With PET-OMAD-S (machine-learned potential), we obtain for CdZn3SSe3 (#160) an elastic constant C44 of 21.51 GPa, a Poisson's ratio (Hill average) of 0.325, a longitudinal speed of sound in a polycrystal of 4.261 km/s, a transverse speed of sound in a polycrystal of 2.171 km/s and an elastic Debye temperature of 255.0 K. Calculations on Cu2GaAlO4 (P-3m1) with MACE-MPA-0 (machine-learned potential) yield an elastic constant C44 of 35.17 GPa, a Poisson's ratio (Hill average) of 0.314, a longitudinal speed of sound in a polycrystal of 6.562 km/s, a transverse speed of sound in a polycrystal of 3.418 km/s and an elastic Debye temperature of 514.1 K. With MACE-MPA-0 (machine-learned potential), we obtain for wurtzite cadmium sulfide (#186) an elastic constant C44 of 12.79 GPa. As measured, it has a C44 of 15.04 GPa (hexagonal, single crystal, constant electric field). With PET-OMat-S (machine-learned potential), we obtain for indium aluminum phosphide (In2AlP3) (#156) an elastic constant C44 of 31.44 GPa, a Poisson's ratio (Hill average) of 0.272, a Vickers hardness (empirical estimate) of 5.329 GPa, a longitudinal speed of sound in a polycrystal of 5.334 km/s, a transverse speed of sound in a polycrystal of 2.987 km/s and an elastic Debye temperature of 341.0 K. With PET-OMat-S+D3(BJ) (machine-learned potential), we obtain for Zn7S5Se2 (#160) an elastic constant C44 of 27.02 GPa. With DFT-PBEsol, we obtain for CaAu2Cd intermetallic (#225) an elastic constant C44 of 30.68 GPa, a Poisson's ratio (Hill average) of 0.386, a longitudinal speed of sound in a polycrystal of 3.054 km/s, a transverse speed of sound in a polycrystal of 1.314 km/s and an elastic Debye temperature of 161.9 K. Calculations on Ga2AlPAs2 (P3m1) with MACE-MPA-0 (machine-learned potential) yield an elastic constant C44 of 33.78 GPa. With PET-OMat-S (machine-learned potential), we obtain for bismuth ruthenium oxide (BiRuO3) (#161) an elastic constant C44 of 71.70 GPa, a Poisson's ratio (Hill average) of 0.334, a longitudinal speed of sound in a polycrystal of 4.743 km/s, a transverse speed of sound in a polycrystal of 2.369 km/s and an elastic Debye temperature of 342.2 K. Calculations on sodium aluminum telluride (NaAlTe2) (#140) with PET-OMAD-S+D3(BJ) (machine-learned potential) yield an elastic constant C44 of 15.88 GPa and a Poisson's ratio (Hill average) of 0.299. With MACE-MPA-0 (machine-learned potential), we obtain for barium orthotitanate (#139) an elastic constant C44 of 44.88 GPa. With DFT-PBEsol, we obtain for Ga2AsBi (#156) an elastic constant C44 of 22.49 GPa, a Poisson's ratio (Hill average) of 0.288, a longitudinal speed of sound in a polycrystal of 3.670 km/s, a transverse speed of sound in a polycrystal of 2.002 km/s and an elastic Debye temperature of 221.2 K. With PBEsol+D3(BJ), we obtain for B2 AgMg (#221) (lattice parameters set to AgCd values) an elastic constant C44 of 59.33 GPa. As measured, unstrained AgMg (B2, Pm-3m) has a C44 of 48 GPa (single crystal, 298 K). Calculations on Al5As2Sb3 (#160) with PET-OMat-S (machine-learned potential) yield an elastic constant C44 of 28.01 GPa, a Poisson's ratio (Hill average) of 0.261, a Vickers hardness (empirical estimate) of 4.702 GPa, a longitudinal speed of sound in a polycrystal of 4.953 km/s, a transverse speed of sound in a polycrystal of 2.816 km/s and an elastic Debye temperature of 308.8 K. Calculations on face-centered cubic platinum with DFT-PBEsol yield an elastic constant C44 of 76.83 GPa, a Poisson's ratio (Hill average) of 0.395, a longitudinal speed of sound in a polycrystal of 4.188 km/s, a transverse speed of sound in a polycrystal of 1.748 km/s and an elastic Debye temperature of 238.6 K. Measurements on it find a C44 of 76.5 GPa (fcc), a Poisson's ratio of 0.39, a longitudinal speed of sound of 4080 m/s, or 4.08 km/s (fcc, 293 K), a transverse speed of sound of 1690 m/s (fcc) and a Debye temperature of 230 K (moderate-temperature value). Calculations on GaBAs2 (P-4m2) with PET-OMAD-S (machine-learned potential) yield an elastic constant C44 of 68.95 GPa, a Poisson's ratio (Hill average) of 0.244, a Vickers hardness (empirical estimate) of 8.605 GPa, a longitudinal speed of sound in a polycrystal of 5.600 km/s, a transverse speed of sound in a polycrystal of 3.257 km/s and an elastic Debye temperature of 412.0 K. With PET-OMat-S (machine-learned potential), we obtain for Cr2CoPd intermetallic (#123) an elastic constant C44 of 150.3 GPa, a Poisson's ratio (Hill average) of 0.249, a longitudinal speed of sound in a polycrystal of 6.025 km/s, a transverse speed of sound in a polycrystal of 3.481 km/s and an elastic Debye temperature of 500.4 K. With SevenNet-0 (machine-learned potential), we obtain for thallium bismuth sulfide (#194) (lattice parameters set to TlInS2 values) an elastic constant C44 of 27.16 GPa, a Poisson's ratio (Hill average) of 0.380, a longitudinal speed of sound in a polycrystal of 3.272 km/s, a transverse speed of sound in a polycrystal of 1.439 km/s and an elastic Debye temperature of 165.8 K. Calculations on B2 NiAl (Pm-3m) with DFT-PBEsol yield an elastic constant C44 of 127.7 GPa, a Poisson's ratio (Hill average) of 0.305, a longitudinal speed of sound in a polycrystal of 6.780 km/s, a transverse speed of sound in a polycrystal of 3.591 km/s and an elastic Debye temperature of 525.1 K. Experimentally, it has a C44 of 116.8 GPa (single crystal) and a Poisson's ratio of 0.31 (single crystal, aggregate average of measured single-crystal constants). With MACE-MPA-0+D3(BJ) (machine-learned potential), we obtain for indium gallium aluminum antimonide (InGaAlSb3) (#156) an elastic constant C44 of 18.66 GPa, a Poisson's ratio (Hill average) of 0.314, a Vickers hardness (empirical estimate) of 3.320 GPa, a longitudinal speed of sound in a polycrystal of 3.942 km/s, a transverse speed of sound in a polycrystal of 2.054 km/s and an elastic Debye temperature of 218.7 K. Calculations on titanium iron tin carbide (Ti3Fe6Sn2C) (#164) with PET-OMat-S (machine-learned potential) yield an elastic constant C44 of 60.69 GPa. Calculations on RuNiCu intermetallic (#156) with SevenNet-0 (machine-learned potential) yield an elastic constant C44 of 54.86 GPa, a Poisson's ratio (Hill average) of 0.366, a longitudinal speed of sound in a polycrystal of 4.753 km/s, a transverse speed of sound in a polycrystal of 2.187 km/s and an elastic Debye temperature of 317.7 K. Calculations on PbSn2SSe2 (#156) with DFT-PBEsol yield an elastic constant C44 of 50.50 GPa, a Poisson's ratio (Hill average) of 0.263, a longitudinal speed of sound in a polycrystal of 3.840 km/s, a transverse speed of sound in a polycrystal of 2.179 km/s and an elastic Debye temperature of 243.2 K. Calculations on NbCd3 intermetallic (#221) with DFT-PBE yield an elastic constant C44 of 59.76 GPa, a Poisson's ratio (Hill average) of 0.286, a longitudinal speed of sound in a polycrystal of 4.191 km/s, a transverse speed of sound in a polycrystal of 2.295 km/s and an elastic Debye temperature of 279.4 K. With CHGNet 0.3.0 (machine-learned potential), we obtain for Al2BAs3 (P3m1) (on the lattice of Ga2BAs3) an elastic constant C44 of 13.81 GPa, a Poisson's ratio (Hill average) of 0.432, a longitudinal speed of sound in a polycrystal of 4.470 km/s, a transverse speed of sound in a polycrystal of 1.546 km/s and an elastic Debye temperature of 193.1 K.